Simulation summary

| Formula | Space group | System | lab value | Functional | E_form [eV per atom] |
|---|---|---|---|---|---|
| K2SnO2 | Pbcn | - | - | r2SCAN | -1.54 |
| TlAlO2 | I-42d | - | - | r2SCAN+rVV10 | -2.35 |
| InAlSiO4 | Pnma | - | - | r2SCAN+rVV10 | -2.68 |
| Zr4C3H | R-3m | - | - | r2SCAN | -0.88 |
| Li2CrO3 | Immm | - | - | HSE06 | -2.03 |
| Tc2RuC | P-3m1 | - | - | r2SCAN | -0.04 |
| SrZnH | Pnma | - | - | r2SCAN+rVV10 | -0.35 |
| Sr2NbO4 | P4/mmm | - | - | r2SCAN | -3.03 |
| W2CrNiB3 | Cmcm | - | - | r2SCAN+rVV10 | -0.41 |
| LiAlP2S6 | Fdd2 | - | - | r2SCAN | -0.76 |
| Cs2TlIrBr6 | P-3m1 | - | - | r2SCAN | -1.19 |
| ThWB4 | Cmmm | - | - | r2SCAN | -0.56 |
| Zn2(NH2)F3 | Cm | - | - | HSE06 | -1.56 |
| Ga2TeSe2 | Cc | - | - | r2SCAN | -0.59 |
| LiPt | P63/mmc | - | - | r2SCAN | -0.64 |
| Y3Ni4B4C3 | I4/mmm | - | - | r2SCAN+rVV10 | -0.60 |
| tsumoite (bismuth monotelluride) | - | - | formation enthalpy -34 kJ/mol (298 K, EMF of concentration cells) | r2SCAN | -0.23 |
| BaPd2P4 | I4/mmm | - | - | r2SCAN+rVV10 | -0.76 |
| InGa | P4/mmm | NSP calculation | - | r2SCAN | 0.11 |
| Th3Si3BH2 | P-62m | - | - | r2SCAN | -0.57 |
| ScNb7 | Im-3m | - | - | r2SCAN | 0.10 |
| sodium lutetium germanate (NaLuGeO4) | Pnma | - | - | r2SCAN | -2.67 |
| antimony sulfide iodide (SbSI) | F-43m | - | SbSI (phase not stated): formation enthalpy -25.4 kcal/mol (vapour pressure measurement) | r2SCAN+rVV10 | -0.32 |
| NaTiON | Pmmn | NSP calculation | - | r2SCAN | -2.08 |
| rock-salt potassium chloride | - | - | formation enthalpy -436.7 kJ/mol (298 K, Kubaschewski thermochemical tables) | r2SCAN+rVV10 | -2.29 |
| BaGaSbO | Cmcm | - | - | r2SCAN | -1.49 |
| CsRbCu2Se2 | P21/m | - | - | r2SCAN+rVV10 | -0.81 |
| sulfur tetrachloride (SCl4) | P2/c | - | - | r2SCAN+rVV10 | -0.32 |
| RbCuPdSe5 | P21/m | - | - | r2SCAN | -0.51 |
| lithium magnesium nitride (LiMgN) | R-3m | - | - | r2SCAN+rVV10 | -0.78 |
| IrPtBe3 | I4mm | - | - | r2SCAN+rVV10 | -0.67 |
| ScAuAl | P-62c | - | - | r2SCAN | -0.83 |